First-principles data

Sn4As3P (space group Pm-3m) by GGA-PBEsol -> DOS near E_F (about ±0.4 eV) 0.347 states/eV per atom
NbMoSe₄, nanosheet by GFN1-xTB (tight binding) -> DOS near E_F (about ±0.4 eV) 0.591 states/eV per atom
SrPd2As2 (space group I4/mmm), La substituting for Sr, 1 in 5 by r²SCAN -> DOS near E_F (about ±0.4 eV) 0.395 states/eV per atom
orthorhombic SrRuO₃ (space group #63), neutral ruthenium vacancy (V_Ru), 30-atom simulation cell by optB88-vdW -> DOS near E_F (about ±0.4 eV) 0.727 states/eV per atom
hexagonal YMn₆Si₄Ge₂ (space group #191) by PW91 -> DOS near E_F (about ±0.4 eV) 0.577 states/eV per atom, spin polarisation in the vicinity of the Fermi level 10.00 %, largest atomic spin magnetic moment 1.957 μ_B
cubic HfMnCoNi (space group #216) by DFT-LDA -> DOS near E_F (about ±0.4 eV) 0.930 states/eV per atom, spin polarisation in the vicinity of the Fermi level -23.12 %, largest atomic spin magnetic moment 2.917 μ_B
cubic YCu₂Er (space group #225), substitutional gold on the copper site (Au_Cu), 1 out of 16 by r²SCAN -> DOS near E_F (about ±0.4 eV) 0.953 states/eV per atom, spin polarisation in the vicinity of the Fermi level -40.21 %, largest atomic spin magnetic moment 2.862 μ_B
orthorhombic Ta₃CN₂ (space group #38), substitutional bismuth on the tantalum site (Bi_Ta) (3-fold site), with 5.56% bismuth by GGA-PBE -> DOS near E_F (about ±0.4 eV) 0.290 states/eV per atom
hexagonal YZn₅ (space group #191), substitutional lutetium on the yttrium site (Lu_Y), with 16.7% lutetium by GGA-PBE -> DOS near E_F (about ±0.4 eV) 0.331 states/eV per atom
Hf2TiN3 (space group C2/m), neutral Hf vacancy (site 1 of 2), 36-atom cell by r²SCAN -> DOS near E_F (about ±0.4 eV) 0.325 states/eV per atom
monoclinic Mg₅Zn (space group #10) by GGA-PBEsol -> DOS near E_F (about ±0.4 eV) 0.371 states/eV per atom
trigonal Hf₂TiNb₃N₆ (space group #156), substitutional oxygen on the nitrogen site (O_N) (site 3 of 6), with 16.7% oxygen by WC -> DOS near E_F (about ±0.4 eV) 0.377 states/eV per atom
silver subfluoride (Ag₂F) by BLYP -> DOS near E_F (about ±0.4 eV) 0.120 states/eV per atom
double perovskite Ba2MnMoO6 (space group Fm-3m) by LAK -> DOS near E_F (about ±0.4 eV) 0.079 states/eV per atom, largest atomic spin magnetic moment 4.463 μ_B; vs expt.: ordered moment 4.04 μB (cubic rock-salt-ordered double perovskite, powder, for Mn, neutron diffraction)
orthorhombic ordered W₀.₅Mo₀.₅Si₂ (space group #74) by r2SCAN+SOC -> DOS near E_F (about ±0.4 eV) 0.094 states/eV per atom
YCI, nanosheet by DFT-LDA -> DOS near E_F (about ±0.4 eV) 0.246 states/eV per atom